Calculated properties

Task: estimate the PBEsol+U result for SrTiF$_{6}$ in R-3m (remark: doubtful).
Answer: harmonic mean of the directional hole effective masses 2.798 m0

Q: What does r2SCAN meta-GGA give for LuAu$_{2}$GaS$_{4}$ in I-4?
A: The harmonic mean of the directional hole effective masses is 1.630 m0.

Q: What does r2SCAN meta-GGA give for tetragonal LuAs2O4Cl in P4/mmm?
A: The harmonic mean of the directional hole effective masses is 1.086 m0.

Q: What does r2SCAN meta-GGA give for In$_{4}$PAsSb$_{2}$ in Pmm2?
A: The E$_{f}$ is -0.28 eV per atom.

Q: What does PET-OMAD-S (machine-learned potential) give for PdNiGe in P4/nmm (+1.5% biaxial strain in the (110) plane) (remark: without LO-TO splitting)?
A: The highest Γ-point phonon frequency is 296 cm^-1.

Task: estimate the MS-B86bl result for CsLiMnTe$_{2}$ in I-4m2 (-0.8% (001) biaxial strain) (remark: not the ground state).
Answer: net magnetic moment μ 1.00 μB per atom

In the lab, TiAl (P4/mmm) shows a Young's modulus of 175 GPa (alloy with 0.5% Cr). In the lab, TiAl (γ, P4/mmm) shows a shear modulus of 75.7 GPa (298 K) and a Poisson's ratio of 0.238.
Q: What does r2SCAN meta-GGA give for TiAl in Pmma?
A: The N(E) within ~0.2 eV of E$_{F}$ is 0.915 states/eV per atom, the average band velocity magnitude at E$_{F}$ is 2.359 10⁵ m/s, the Hill shear modulus is 70.89 GPa, the VRH Young's modulus is 178.1 GPa, the Poisson's ratio from the Hill-averaged bulk and shear moduli is 0.256 and the polycrystalline longitudinal elastic wave velocity v$_{l}$ is 7.464 km/s.

Task: estimate the mBJ result for K$_{2}$AgRhF$_{6}$ in Fm-3m.
Answer: calculated electronic band gap 2.90 eV

Q: What does HSE06 hybrid DFT give for MoPbO$_{4}$ in P2$_{1}$3?
A: The frequency of the highest optical mode at Γ in the computed cell is 965.9 cm^-1.

Task: estimate the r2SCAN+D3(BJ) result for Sb$_{4}$Te$_{4}$I$_{3}$Cl in Cm.
Answer: harmonic mean of the directional hole effective masses 0.624 m0

Task: estimate the DFT-LDA result for ZrTiMo$_{2}$S$_{8}$ in Cm.
Answer: N(E) within ~0.4 eV of E$_{F}$ 0.612 states/eV per atom

Task: estimate the GGA-PBEsol result for MgFeF$_{6}$ in R-3 (+2.4% (0001) biaxial strain) (remark: doubtful: two programs disagree under PBEsol).
Answer: N(E) within ~0.2 eV of E$_{F}$ 0.533 states/eV per atom, electron spin polarization in an energy window around E$_{F}$ 99.49 % and maximum site-projected spin moment 3.164 μB

Task: estimate the r2SCAN meta-GGA result for FeAsSiO in P4mm (remark: not the ground state; doubtful: the run may have ended in a false, metastable or unconverged electronic or spin state).
Answer: lowest optical phonon frequency at Γ (imaginary shown as negative) -631.9 cm^-1

Task: estimate the GGA-PBEsol result for Sc$_{2}$SbTe in R-3m.
Answer: cell volume per atom 24.5 A^3/atom

Q: What does PET-OMat-S (machine-learned potential) give for Sr$_{2}$CaO$_{3}$ in P-3m1 (+0.5% (0001) biaxial strain)?
A: The lowest optical phonon frequency at Γ (imaginary shown as negative) is 92.71 cm^-1, the orientation-averaged phonon thermal conductivity at 300 K is 5.598 W/(m K), the κ$_{L}$ perpendicular to c at 300 K is 5.482 W/(m K), the κ$_{L}$ along the c axis at 300 K is 5.827 W/(m K) and the direction-averaged lattice contribution to the thermal conductivity at 300 K with every element isotopically pure is 5.613 W/(m K).

Task: estimate the r2SCAN meta-GGA result for Ba$_{2}$V$_{3}$O$_{9}$ in P2$_{1}$ (+1% (001) biaxial strain).
Answer: lowest optical phonon frequency at Γ (imaginary shown as negative) 46.75 cm^-1

Task: estimate the PET-OMat-S+D3(BJ) (machine-learned potential) result for InAl2P2As in Imm2.
Answer: cell volume per atom 22.6 A^3/atom

Experimentally, SiS2 (Ibam) has a volume of 24.65 Å³/atom (diffraction).
Task: estimate the HSE06+D3 result for orthorhombic SiS$_{2}$.
Answer: cell volume per atom 26.1 A^3/atom

Q: What does GGA-PBEsol give for Au$_{2}$SiS$_{3}$ in Cc (in the unit cell of Au$_{2}$GeS$_{3}$) (remark: without LO-TO splitting)?
A: The highest Γ-point phonon frequency is 535 cm^-1.

Q: What does GGA-PBEsol give for FrCsKLaI$_{6}$ in F-43m?
A: The E$_{f}$ is -1.67 eV per atom.

Q: What does GGA-PBEsol give for WNbC in P-3m1 (remark: without LO-TO splitting)?
A: The highest Γ-point phonon frequency is 668 cm^-1.

Q: What does GGA-PBEsol give for BeZnTe$_{2}$ in P-4m2?
A: The static ε$_{r}$ is 10.1.

In the lab, ZrO2 (tetragonal, P42/nmc) shows a refractive index of 2.05 (film, visible region, approximate).
Q: What does G0W0+BSE give for ZrO2 in P42/nmc (-2% biaxial strain in the (100) plane)?
A: The RI at 589 nm (incl. excitons) is 2.353.

Task: estimate the AM05 result for ZnCd5Te6 in R3.
Answer: cell volume per atom 33.8 A^3/atom

As measured, unstrained TeO2 (P43212) has a highest zone-centre phonon of 786 cm⁻¹ (single crystal, 85 K, Raman scattering).
Q: What does N12 give for γ-TeO$_{2}$ ([010], [001] shear strain component = +1.5%) (remark: without LO-TO splitting)?
A: The highest Γ-point phonon frequency is 804 cm^-1.

Q: What does PET-OMAD-S (machine-learned potential) give for SrTaP$_{2}$O$_{8}$ in C2/m (+2% (001) biaxial strain) (remark: without LO-TO splitting)?
A: The highest Γ-point phonon frequency is 1164 cm^-1.

Q: What does r2SCAN meta-GGA give for Hf$_{4}$N in Pm-3m?
A: The lowest optical phonon frequency at Γ (imaginary shown as negative) is 106.8 cm^-1.

Task: estimate the mBEEF result for CdSc2O in R3m (on the lattice of MgSc2O).
Answer: N(E) within ~0.2 eV of E$_{F}$ 0.653 states/eV per atom and average band velocity magnitude at E$_{F}$ 2.948 10⁵ m/s

Q: What does HSE06 hybrid DFT give for HfPtAg in I4mm (remark: without LO-TO splitting)?
A: The highest Γ-point phonon frequency is 185 cm^-1.

Task: estimate the r2SCAN meta-GGA result for BaCaZnSn in F-43m.
Answer: cell volume per atom 31.8 A^3/atom

Q: What does r2SCAN meta-GGA give for Al$_{2}$HF$_{5}$ in C2?
A: The bulk modulus K is 44 GPa.

Q: What does PBEsol+SOC give for VCr$_{2}$Rh$_{9}$ in P-3m1?
A: The N(E) within ~0.4 eV of E$_{F}$ is 0.983 states/eV per atom, the maximum site-projected spin moment is 1.905 μB and the maximum absolute local orbital moment is 0.016 μB.